Calculated properties

Q: What does DFT (PBEsol) give for Ti6Fe2Co3Ir in I4mm?
A: The calculated band gap is 0.00 eV.

Task: estimate the N12 result for Cs4SnO4 in C2/m (remark: doubtful: it includes the strain energy of another functional's geometry).
Answer: formation energy from the elements -1.21 eV/atom

Task: estimate the DFT (PBEsol) result for CrNi6Sb in P4/mmm (+1.6% uniaxial strain along [110], other dimensions held).
Answer: density of states within about 0.2 eV of the Fermi energy 1.038 states/eV per atom, electron spin polarization in an energy window around EF 52.56 %, largest local spin magnetic moment μ_spin 2.001 μ_B, strain energy 2.990 meV atom⁻¹ and stress along the uniaxial loading direction (positive for tension) 4.977 GPa

Q: What does r2SCAN meta-GGA give for Zr3C4 in Immm?
A: The density of states within about 0.2 eV of the Fermi energy is 0.407 states/eV per atom.

Q: What does PET-OMAD-S (machine-learned potential) give for AlGaN2 in P3m1?
A: The C44 is 92.38 GPa, the polycrystalline Poisson's ratio ν (Hill average) is 0.262, the HV (empirical estimate) is 16.08 GPa, the longitudinal wave speed cL in a polycrystal is 8.345 km/s, the isotropic aggregate VS is 4.741 km/s and the θD from the mean sound velocity is 707.1 K.

Q: What does rSCAN give for Pt₃Mn in P4/mmm (remark: not the ground state)?
A: The atomic volume is 15.1 A^3/atom.
Experiment gives Pt3Mn (Pm-3m) a volume of 14.83 Å³/atom (diffraction).

Task: estimate the DFT (PBEsol) result for ReB₃ in R-3m.
Answer: density of states within about 0.2 eV of the Fermi energy 0.333 states/eV per atom

Q: What does PBEsol+DMFT give for Fe3MnSi4 in R3?
A: The calculated band gap is 0.00 eV.

Q: What does HSE06+D3 give for C₂H₁₂F₆N₆Ti in C2/m?
A: The minimum first-shell distance around Ti is 1.869 Å and the first-shell Ti bond distance (max.) is 1.871 Å.

Q: What does DFT (PBEsol) give for CdNiLa₂O₆ in R-3 (R-3-ordered, unlike-pair fraction 50%)?
A: The formation energy from the elements is -2.15 eV/atom.

Task: estimate the DFT (PBEsol) result for SnCaTeO₆ in P312 (+2% axial strain in the [1-100] direction).
Answer: atomic volume 13.6 A^3/atom

Q: What does r2SCAN meta-GGA give for CuCoRuTi₃ in I4/mmm (ε_biax = +0.75% in the (001) plane)?
A: The calculated band gap is 0.00 eV.

Q: What does HSE06 hybrid DFT give for Ga₂In₄P₃As₃ in P3m1?
A: The calculated lowest direct bandgap is 0.773 eV and the hole eff. mass (directional harmonic avg.) is 0.140 m₀.

Task: estimate the MS-PBEl result for MnCr2SiSe6 in R3 (+2% biaxial strain in the (0001) plane).
Answer: magnetization M 1.10 μ_B/atom

Task: estimate the SevenNet-0 (machine-learned potential) result for MoFe₃Nb₂ in R-3m.
Answer: C44 54.00 GPa, polycrystalline Poisson's ratio ν (Hill average) 0.350, longitudinal wave speed cL in a polycrystal 5.379 km/s, isotropic aggregate VS 2.582 km/s and θD from the mean sound velocity 356.7 K

Q: What does DD-r2SCANH give for SnAl₂ZnO₆ in R3?
A: The calculated lowest direct bandgap is 5.831 eV and the median photon energy hν for optical transitions is 14.26 eV.